Compound & Space group & Case & Functional & Remark & Result & observed \\
\hline
Cd(OH)Cl & #166 & - & r2SCAN+rVV10 & - & energy of formation -1.2 eV/atom & Cd(OH)Cl (P63mc): formation enthalpy = -498 kJ/mol (powder, 298 K, observed value from the National Bureau of Standards thermochemical tables) \\
Cu2PtI3 & #44 & - & r2SCAN meta-GGA & - & density 7.05 g/cm³; energy above competing phases 282 meV/atom; cohesive energy 2.82 eV/atom; states at Fermi level 0.39 per eV per atom & - \\
Pb2MnO4 & #135 & - & r2SCAN+U & - & density 8.17 g/cm³; energy above competing phases 33 meV/atom & - \\
NaTaSe2 & #194 & - & r2SCAN+rVV10 & - & volume 20 Å³/atom & - \\
NbPS & #71 & - & r2SCAN meta-GGA & - & volume 16 Å³/atom & volume = 16.08 Å³/atom (diffraction) \\
NiPb2Bi2 & P4bm & - & r2SCAN meta-GGA & - & shear modulus 13 GPa; Young's modulus 36 GPa & - \\
B2 NiSi & - & (111) slab, NSP calculation & r2SCAN meta-GGA & - & surface energy 0.6 J/m2 & - \\
olivine Mg2GeO4 & - & - & HSE06 hybrid DFT & - & calculated least direct gap 5.50 eV; density 4.03 g/cm³; energy above competing phases 12 meV/atom & density = 4.029 g/cm³ (olivine, single crystal, 298 K); Mg2GeO4 (spinel, Fd-3m): optical gap = 5.1 eV (film, spectroscopic ellipsometry) \\
KBa7Bi3Se3 & #146 & - & r2SCANh & - & energy of formation -1.6 eV/atom & - \\
K2NaSrCaY3Mn4O16 & #2 & - & r2SCAN meta-GGA & the magnetic order is undecided & lead of parallel spins over the best other order -1 meV per magnetic atom & - \\
ScHf6Pt7Ge7 & Imm2 & - & r2SCAN meta-GGA & - & volume 19 Å³/atom & - \\
Co3Ga2Sb & #129 & - & r2SCAN meta-GGA & - & net moment 0.0 μB/atom & - \\
KRh3O6 & #187 & - & r2SCAN meta-GGA & - & energy of formation -1.1 eV/atom & - \\
MnP-type PtGe & Pnma & (001) surface & r2SCAN meta-GGA & - & surface energy 1.1 J/m2 & - \\
LiCuSb2S4 & #6 & - & HSE06 hybrid DFT & - & calculated least direct gap 1.30 eV; calculated band gap with spin-orbit coupling 1.19 eV & - \\
Cd2Ge2AsP3 & C2 & - & r2SCAN meta-GGA & - & density 4.83 g/cm³; energy above competing phases 3 meV/atom; cohesive energy 3.03 eV/atom & - \\